Simulation summary

r2SCAN predicts that NiAs-type RhBi (remark: metallic, and in good metals electrons carry most of the heat) has a κe at room temperature (Wiedemann–Franz, PBEsol+SOC) of 23 W m⁻¹ K⁻¹, a bulk-to-shear modulus ratio of 2.77, a longitudinal sound velocity of 3.92 km/s, a shear sound velocity of 1.94 km/s, an average sound speed v_avg of 2.17 km/s, a θ_Debye of 235 K and a minimum lattice thermal conductivity of 0.57 W m⁻¹ K⁻¹.
r2SCAN gives CrPt8 [I4/mmm] (remark: metallic, and in good metals electrons carry most of the heat) an electronic thermal conductivity at room temperature from the Wiedemann–Franz law (PBEsol) of 56 W m⁻¹ K⁻¹, a bulk-to-shear modulus ratio of 3.52, a longitudinal sound velocity of 4.24 km/s, a shear sound velocity of 1.93 km/s, an average sound speed v_avg of 2.17 km/s, a θ_Debye of 262 K and a minimum lattice thermal conductivity of 0.74 W m⁻¹ K⁻¹.
r2SCAN predicts that Ti6AuAs2 [P-62m] (remark: metallic, and in good metals electrons carry most of the heat) has an electronic thermal conductivity from the Wiedemann–Franz law at room temperature of 15 W m⁻¹ K⁻¹, a bulk-to-shear modulus ratio of 1.96, a longitudinal sound velocity of 5.88 km/s, a shear sound velocity of 3.24 km/s, an average sound speed v_avg of 3.61 km/s, a θ_Debye of 422 K and a minimum lattice thermal conductivity of 1.1 W m⁻¹ K⁻¹.
r2SCAN gives VSi2 [Fddd] (remark: metallic, and in good metals electrons carry most of the heat) an electronic thermal conductivity from the Wiedemann–Franz law at room temperature of 29 W m⁻¹ K⁻¹, a bulk-to-shear modulus ratio of 1.27, a longitudinal sound velocity of 8.94 km/s, a shear sound velocity of 5.55 km/s, an average sound speed v_avg of 6.11 km/s, a θ_Debye of 784 K and a minimum lattice thermal conductivity of 2.1 W m⁻¹ K⁻¹. When VSi2 (P6222) is measured, the longitudinal speed of sound is 8.757 km/s (ultrasonic), the transverse speed of sound is 5.535 km/s (ultrasonic) and the Debye temperature is 665 K (calorimetric, low-temperature specific heat).
r2SCAN gives RuIr [Pmma] (remark: metallic, and in good metals electrons carry most of the heat) an electronic thermal conductivity from the Wiedemann–Franz law at room temperature of 90 W m⁻¹ K⁻¹, a bulk-to-shear modulus ratio of 2.07, a longitudinal sound velocity of 5.81 km/s, a shear sound velocity of 3.15 km/s, an average sound speed v_avg of 3.52 km/s, a θ_Debye of 436 K and a minimum lattice thermal conductivity of 1.2 W m⁻¹ K⁻¹.
r2SCAN predicts that ScTaB4 [P6/mmm] (remark: metallic, and in good metals electrons carry most of the heat) has an electronic thermal conductivity from the Wiedemann–Franz law at room temperature of 98 W m⁻¹ K⁻¹, a bulk-to-shear modulus ratio of 1.01, a longitudinal sound velocity of 8.62 km/s, a shear sound velocity of 5.63 km/s, an average sound speed v_avg of 6.17 km/s, a θ_Debye of 870 K and a minimum lattice thermal conductivity of 2.5 W m⁻¹ K⁻¹.
r2SCAN gives Ca2Mg3Zn [R-3m] (remark: metallic, and in good metals electrons carry most of the heat) an electronic thermal conductivity from the Wiedemann–Franz law at room temperature of 51 W m⁻¹ K⁻¹, a bulk-to-shear modulus ratio of 1.50, a longitudinal sound velocity of 5.28 km/s, a shear sound velocity of 3.14 km/s, an average sound speed v_avg of 3.48 km/s, a θ_Debye of 350 K and a minimum lattice thermal conductivity of 0.73 W m⁻¹ K⁻¹.
r2SCAN predicts that Hf2InN [P63/mmc] (remark: metallic, and in good metals electrons carry most of the heat) has an electronic thermal conductivity from the Wiedemann–Franz law at room temperature of 31 W m⁻¹ K⁻¹, a bulk-to-shear modulus ratio of 1.62, a longitudinal sound velocity of 4.86 km/s, a shear sound velocity of 2.83 km/s, an average sound speed v_avg of 3.14 km/s, a θ_Debye of 365 K and a minimum lattice thermal conductivity of 0.89 W m⁻¹ K⁻¹.
r2SCAN gives Ti3WC4 [R-3m] (remark: metallic, and in good metals electrons carry most of the heat) an electronic thermal conductivity from the Wiedemann–Franz law at room temperature of 20 W m⁻¹ K⁻¹, a bulk-to-shear modulus ratio of 1.35, a longitudinal sound velocity of 8.71 km/s, a shear sound velocity of 5.31 km/s, an average sound speed v_avg of 5.87 km/s, a θ_Debye of 806 K and a minimum lattice thermal conductivity of 2.3 W m⁻¹ K⁻¹.
r2SCAN predicts that Ni6AlAs [P4/mmm] (remark: metallic, and in good metals electrons carry most of the heat) has an electronic thermal conductivity from the Wiedemann–Franz law at room temperature of 19 W m⁻¹ K⁻¹, a bulk-to-shear modulus ratio of 2.26, a longitudinal sound velocity of 6.18 km/s, a shear sound velocity of 3.26 km/s, an average sound speed v_avg of 3.65 km/s, a θ_Debye of 488 K and a minimum lattice thermal conductivity of 1.4 W m⁻¹ K⁻¹.
r2SCAN predicts that L12 TiRh3 (remark: metallic, and in good metals electrons carry most of the heat) has an electronic thermal conductivity from the Wiedemann–Franz law at room temperature of 61 W m⁻¹ K⁻¹, a bulk-to-shear modulus ratio of 1.81, a longitudinal sound velocity of 6.43 km/s, a shear sound velocity of 3.63 km/s, an average sound speed v_avg of 4.03 km/s, a θ_Debye of 499 K and a minimum lattice thermal conductivity of 1.3 W m⁻¹ K⁻¹. Measurements on TiRh3 (Pm-3m) find a Debye temperature of 526 K (calorimetric).
r2SCAN gives Ca2Pd2Zn [Immm] (remark: metallic, and in good metals electrons carry most of the heat) an electronic thermal conductivity from the Wiedemann–Franz law at room temperature of 79 W m⁻¹ K⁻¹, a bulk-to-shear modulus ratio of 2.37, a longitudinal sound velocity of 4.37 km/s, a shear sound velocity of 2.27 km/s, an average sound speed v_avg of 2.55 km/s, a θ_Debye of 274 K and a minimum lattice thermal conductivity of 0.65 W m⁻¹ K⁻¹.
r2SCAN predicts that Ta2Cu [I4/mcm] (remark: metallic, and in good metals electrons carry most of the heat) has an electronic thermal conductivity from the Wiedemann–Franz law at room temperature of 18 W m⁻¹ K⁻¹, a bulk-to-shear modulus ratio of 2.14, a longitudinal sound velocity of 4.82 km/s, a shear sound velocity of 2.59 km/s, an average sound speed v_avg of 2.89 km/s, a θ_Debye of 343 K and a minimum lattice thermal conductivity of 0.88 W m⁻¹ K⁻¹.
r2SCAN gives Ti4RuPd [P4/mmm] (remark: metallic, and in good metals electrons carry most of the heat) an electronic thermal conductivity from the Wiedemann–Franz law at room temperature of 34 W m⁻¹ K⁻¹, a bulk-to-shear modulus ratio of 2.03, a longitudinal sound velocity of 6.16 km/s, a shear sound velocity of 3.36 km/s, an average sound speed v_avg of 3.74 km/s, a θ_Debye of 447 K and a minimum lattice thermal conductivity of 1.2 W m⁻¹ K⁻¹.
r2SCAN gives Ca3AuIn3Ge2 [P-62m] (remark: metallic, and in good metals electrons carry most of the heat) an electronic thermal conductivity from the Wiedemann–Franz law at room temperature of 31 W m⁻¹ K⁻¹, a bulk-to-shear modulus ratio of 1.43, a longitudinal sound velocity of 4.24 km/s, a shear sound velocity of 2.55 km/s, an average sound speed v_avg of 2.82 km/s, a θ_Debye of 293 K and a minimum lattice thermal conductivity of 0.63 W m⁻¹ K⁻¹.
r2SCAN gives V6GeAs [Pm-3] (remark: metallic, and in good metals electrons carry most of the heat) an electronic thermal conductivity from the Wiedemann–Franz law at room temperature of 8.1 W m⁻¹ K⁻¹, a bulk-to-shear modulus ratio of 2.06, a longitudinal sound velocity of 6.86 km/s, a shear sound velocity of 3.72 km/s, an average sound speed v_avg of 4.15 km/s, a θ_Debye of 524 K and a minimum lattice thermal conductivity of 1.4 W m⁻¹ K⁻¹.
r2SCAN predicts that La2Mg4RhAg [Amm2] (remark: metallic, and in good metals electrons carry most of the heat) has an electronic thermal conductivity from the Wiedemann–Franz law at room temperature of 15 W m⁻¹ K⁻¹, a bulk-to-shear modulus ratio of 2.06, a longitudinal sound velocity of 4.01 km/s, a shear sound velocity of 2.17 km/s, an average sound speed v_avg of 2.43 km/s, a θ_Debye of 250 K and a minimum lattice thermal conductivity of 0.55 W m⁻¹ K⁻¹.
r2SCAN predicts that Sc4Sb3Se [Cmmm] (remark: metallic, and in good metals electrons carry most of the heat) has an electronic thermal conductivity from the Wiedemann–Franz law at room temperature of 33 W m⁻¹ K⁻¹, a bulk-to-shear modulus ratio of 1.61, a longitudinal sound velocity of 5.00 km/s, a shear sound velocity of 2.91 km/s, an average sound speed v_avg of 3.23 km/s, a θ_Debye of 333 K and a minimum lattice thermal conductivity of 0.72 W m⁻¹ K⁻¹.
r2SCAN predicts that Zr2CuP [Amm2] (remark: metallic, and in good metals electrons carry most of the heat) has an electronic thermal conductivity from the Wiedemann–Franz law at room temperature of 26 W m⁻¹ K⁻¹, a bulk-to-shear modulus ratio of 1.69, a longitudinal sound velocity of 6.37 km/s, a shear sound velocity of 3.66 km/s, an average sound speed v_avg of 4.07 km/s, a θ_Debye of 470 K and a minimum lattice thermal conductivity of 1.1 W m⁻¹ K⁻¹.
r2SCAN predicts that Hf4ZnGaN2 [P-6m2] (remark: metallic, and in good metals electrons carry most of the heat) has an electronic thermal conductivity at room temperature from the Wiedemann–Franz law (PBEsol) of 18 W m⁻¹ K⁻¹, a bulk-to-shear modulus ratio of 1.55, a longitudinal sound velocity of 5.07 km/s, a shear sound velocity of 2.98 km/s, an average sound speed v_avg of 3.31 km/s, a θ_Debye of 395 K and a minimum lattice thermal conductivity of 0.99 W m⁻¹ K⁻¹.
r²SCAN+rVV10 predicts that Y8C3O [R-3m] (remark: metallic, and in good metals electrons carry most of the heat) has an electronic thermal conductivity at room temperature from the Wiedemann–Franz law (r2SCAN) of 16 W m⁻¹ K⁻¹, a bulk-to-shear modulus ratio of 1.81, a longitudinal sound velocity of 5.19 km/s, a shear sound velocity of 2.92 km/s, an average sound speed v_avg of 3.25 km/s, a θ_Debye of 346 K and a minimum lattice thermal conductivity of 0.78 W m⁻¹ K⁻¹.
r2SCAN gives Sc5PS4 [Immm] (remark: metallic, and in good metals electrons carry most of the heat) an electronic thermal conductivity from the Wiedemann–Franz law at room temperature of 28 W m⁻¹ K⁻¹, a bulk-to-shear modulus ratio of 1.66, a longitudinal sound velocity of 7.28 km/s, a shear sound velocity of 4.21 km/s, an average sound speed v_avg of 4.67 km/s, a θ_Debye of 532 K and a minimum lattice thermal conductivity of 1.3 W m⁻¹ K⁻¹.
r2SCAN predicts that TaCu5 [P4/mmm] (remark: metallic, and in good metals electrons carry most of the heat) has an electronic thermal conductivity from the Wiedemann–Franz law at room temperature of 53 W m⁻¹ K⁻¹, a bulk-to-shear modulus ratio of 3.51, a longitudinal sound velocity of 4.61 km/s, a shear sound velocity of 2.10 km/s, an average sound speed v_avg of 2.36 km/s, a θ_Debye of 302 K and a minimum lattice thermal conductivity of 0.90 W m⁻¹ K⁻¹.
r2SCAN predicts that Co2Al3 [I4/mmm] (remark: metallic, and in good metals electrons carry most of the heat) has an electronic thermal conductivity at room temperature from the Wiedemann–Franz law (PBEsol) of 33 W m⁻¹ K⁻¹, a bulk-to-shear modulus ratio of 1.60, a longitudinal sound velocity of 7.39 km/s, a shear sound velocity of 4.31 km/s, an average sound speed v_avg of 4.79 km/s, a θ_Debye of 619 K and a minimum lattice thermal conductivity of 1.7 W m⁻¹ K⁻¹.